compound, symmetry, system, method, remark, result, lab value
Ca1 Ga1 H5, "F-43m, no. 216", -, PET-OMAD-S+D3(BJ) (machine-learned potential), -, volume per atom 9 Å³/atom, -
kesterite CZTSe, -, +1% equibiaxial strain in (100), PET-OMat-S (machine-learned potential), without LO-TO splitting, top zone-centre optical mode 208 cm⁻¹, "unstrained Cu2ZnSnSe4 (I-4): highest zone-centre phonon 236 cm⁻¹ (powder, Raman)"